Formula & Symmetry & System & Theory & Theoretical band gap [eV] & measured \\
\hline
cubic SnHg$_{3}$S$_{4}$ & No. 215 & +2% biaxial strain in the (001) plane, other dimensions held & r2SCAN+SOC & 0.53 & - \\
tetragonal Y$_{2}$OsPt$_{3}$Si$_{4}$ & No. 115 & +1.2% biaxial strain in the (001) plane & HSE & 0.00 & - \\
rhombohedral PAt$_{3}$ & No. 148 & on the lattice of AsAt3 & HSE06+D3(BJ) & 2.04 & - \\
cyclohexasulfur (S) & - & +1.5% biaxial strain in the (0001) plane & DSH & 4.28 & unstrained S (native sulfur, Fddd): band gap 2.6 eV (approximate) \\
cubic Pb$_{2}$CrWO$_{6}$ & No. 225 & - & LDA & 0.00 & - \\
trigonal TaWS$_{2}$Se$_{2}$ & No. 164 & - & LDA & 0.00 & - \\
tetragonal Ba$_{2}$ZrS$_{2}$Te$_{2}$ & No. 139 & +3% uniaxial strain along [001], other dimensions held & PBE0-1/3 & 1.76 & - \\
tetragonal ZrTaAu$_{8}$ & No. 83 & - & HSE & 0.00 & - \\
tetragonal AgAlGeSe$_{4}$ & No. 82 & - & WC & 1.27 & AgAlGeSe4 (phase not stated): band gap 2.02 eV \\
MgReS4 & Cmmm & - & PBEsol+SOC & 0.00 & - \\
tetragonal RuAu$_{2}$O$_{5}$ & No. 107 & - & vdW-DF2 & 0.00 & - \\
orthorhombic SiSe$_{2}$ & No. 72 & +1.5% uniaxial strain along [100] & PBEsol+D3(BJ) & 1.92 & unstrained SiSe2 (phase not stated): band gap 2.4 eV \\
ZrSe2 & R3m & on the lattice of MoSe2 & r²SCAN & 0.00 & unstrained ZrSe2 (phase not stated): band gap 1.2 eV (single crystal, 298 K, indirect, E perpendicular to c, optical transmission) \\
β-InSe & - & +2.4% shear strain between [1-100] and [11-20] & B3PW91 & 1.57 & unstrained InSe (P63/mmc): band gap 1.27 eV (300 K, optical absorption) \\
CaPdNi & Imma & - & GGA-PBEsol & 0.00 & - \\
orthorhombic Ga$_{3}$AlP$_{3}$As & No. 25 & - & GGA-PBEsol & 1.28 & - \\